First-principles data

[r2SCAN+rVV10] Sn2(PO4)Cl (P-1): cell volume per atom = 18 Å³/atom [expt.: Sn2(PO4)Cl (Ama2): volume 17.37 Å³/atom (diffraction)]
[r2SCAN+U] CuCo2O3 (R3m): bulk modulus B = 152 GPa